In the lab, unstrained SiC (3C, F-43m) shows a smallest direct gap of 6.0 eV (298 K). With GW (G0W0@PBE), we obtain for 3C-silicon carbide (under biaxial strain of -1.5% in the (111) plane) a theoretical E_g (direct) of 5.521 eV.

With PBEsol, we obtain for monoclinic cadmium metastannate (CdSnO3) (space group C2/m, No. 12) (under biaxial strain of -2.4% in the (100) plane) (remark: doubtful) a hole eff. mass (directional harmonic avg.) of 0.944 mₑ.

Calculations on a sheet of platinum ditelluride (PtTe2) with PW91 yield a conduction band minimum below the vacuum level of 4.1 eV.

Calculations on Pt5CoSi2Ge (space group Amm2) with PBEsol (remark: doubtful) yield a largest local magnetic moment (spin contribution) of 0.166 Bohr magnetons.

Calculations on monoclinic cobalt aluminide (CoAl) (space group Cm, No. 8) (under biaxial strain of -1% in the (010) plane) with PBEsol yield a D(E) averaged from about 0.2 eV below to about 0.2 eV above E_F of 0.843 states/eV per atom, a spin polarisation in the vicinity of the Fermi level of -21.08 %, a largest local magnetic moment (spin contribution) of 0.422 Bohr magnetons, an energy relative to the unstrained structure of 2.348 meV atom⁻¹ and an average in-plane normal stress (+ tensile, − compressive) of -3.108 GPa.

Calculations on monoclinic ordered W0.75Mo0.25Si2 (space group P2/m, No. 10) with PBEsol yield a B_0 of 229 GPa.

With PBEsol, we obtain for tetragonal chromium lead phosphide (Cr3PbP) (space group P-42_1m, No. 113) (at the lattice parameters of Cr3SnP) (remark: doubtful) a D(E) averaged from about 0.2 eV below to about 0.2 eV above E_F of 0.641 states/eV per atom, a spin polarisation in the vicinity of the Fermi level of 35.32 % and a largest local magnetic moment (spin contribution) of 2.212 Bohr magnetons.

Calculations on CsCl-type GdCd (at the lattice parameters of TmCd) with PBEsol yield an average distance from each atom to its closest neighbor of 3.203 Å and a mean bond length between the Gd site and its 8 nearest neighbours of 3.203 Å.

With LDA, we obtain for monoclinic Ga3AlP3As (space group Cm, No. 8) (+3% (001) biaxial strain, out-of-plane dimension fixed) a hole eff. mass (directional harmonic avg.) of 0.178 mₑ, an energy relative to the unstrained structure of 21.95 meV atom⁻¹ and an average in-plane normal stress (+ tensile, − compressive) of 5.368 GPa.

With vdW-DF, we obtain for BaPbO3 (space group Imma) (started as C2/m) (remark: doubtful: the gap is so narrow that the bands may be crossed or inverted) a theoretical E_g (direct) of 0.198 eV.

With PBE, we obtain for a sheet of SnReS2Se2 a D(E) averaged from about 0.2 eV below to about 0.2 eV above E_F of 0.229 states/eV per atom.

Calculations on CdZnF4 (space group Cmmm) (at 12 GPa) with PBE yield a theoretical bandgap energy of 3.0 eV.

Calculations on tetragonal cesium rubidium vanadium fluoride (CsRb3V2F12) (space group P-4m2, No. 115) with r2SCAN yield a magnetization M of 0.1 μ_B/atom.

Experiment gives Si (crystalline, Fd-3m) a band gap of 1.1 eV. Calculations on type-VIII clathrate silicon with PW91 yield a theoretical bandgap energy of 1.4 eV.

Calculations on a sheet of ReSSe with PBE yield an average distance from each atom to its closest neighbor of 2.442 Å.

Experiment gives MgS (Fm-3m) a volume of 17.61 Å³/atom (diffraction). With r2SCAN+D3(BJ), we obtain for MgS (space group P63mc) an average volume per atom of 22 Å3/atom.

Calculations on monoclinic Zn2GeSiN4 (space group Pc, No. 7) with PET-MAD-S 1.6 (machine-learned potential) yield an average volume per atom of 11 Å3/atom.

Calculations on monoclinic ordered Ga0.5Al0.5N (space group Cm, No. 8) with PBE yield an average volume per atom of 11 Å3/atom.

Calculations on monoclinic scandium gallium aluminum nitride (Sc2GaAl3N6) (space group C2/m, No. 12) (C2/m site ordering, fraction of unlike pairs = 43%) with PBE yield an average volume per atom of 10 Å3/atom.

Calculations on tetragonal calcium aluminum titanium oxide (CaAl2TiO6) (space group P4/mmm, No. 123) with PBEsol yield a ΔE_f of -2.7 eV/atom.

With LDA, we obtain for rhombohedral tin (Sn) (space group R-3, No. 148) a D(E) averaged from about 0.2 eV below to about 0.2 eV above E_F of 0.208 states/eV per atom.

With GLLB-SC, we obtain for WMo3Se3Te5 (space group P3m1) a conduction-band effective mass of 0.45 mₑ.

With r2SCAN+D3(BJ), we obtain for trigonal ordered AlSe0.75S0.25 (space group P3m1, No. 156) (remark: without LO-TO splitting) a highest phonon wavenumber at q = 0 (without LO–TO splitting) of 475 cm-1.

In the lab, Li2AuBi (F-43m) shows a volume of 18.38 Å³/atom (diffraction). With PBE, we obtain for cubic Li2AuBi intermetallic (space group F-43m, No. 216) an average volume per atom of 20 Å3/atom.

Experimentally, unstrained GaN (wurtzite, P63mc) has a hole mass of 0.8 m_e (approximate). With LDA, we obtain for wurtzite GaN (space group P63mc) (+3% biaxial strain in the (0001) plane, other dimensions held) a hole eff. mass (directional harmonic avg.) of 0.346 mₑ, an energy relative to the unstrained structure of 28.27 meV atom⁻¹ and an average in-plane normal stress (+ tensile, − compressive) of 12.61 GPa.

With PBEsol+D3(BJ), we obtain for orthorhombic cadmium mercury telluride (Cd2HgTe3) (space group Imm2, No. 44) an average volume per atom of 33 Å3/atom.

With PBE, we obtain for monoclinic PtAl3 intermetallic (space group C2/m, No. 12) an average volume per atom of 16 Å3/atom.

With HSE06, we obtain for orthorhombic ordered SnS0.875Se0.125 (space group Fmm2, No. 42) (remark: doubtful) a theoretical E_g (direct) of 1.060 eV.

With r2SCAN+D3(BJ), we obtain for hexagonal mercury gallium telluride (HgGaTe2) (space group P-6m2, No. 187) (remark: doubtful: it includes the strain energy of another functional's geometry) a ΔE_f of -0.1 eV/atom.

With r2SCAN, we obtain for trigonal niobium molybdenum nitride (NbMoN2) (space group P-3m1, No. 164) (pressure: 10 GPa) an average volume per atom of 10 Å3/atom.

Calculations on CuSbF4 (space group Cmmm) (at 3 GPa) with PBEsol yield an average volume per atom of 14 Å3/atom.

Calculations on rhombohedral Ba2HgB2O6 (space group R-3m, No. 166) with PBEsol yield a hole eff. mass (directional harmonic avg.) of 1.389 mₑ.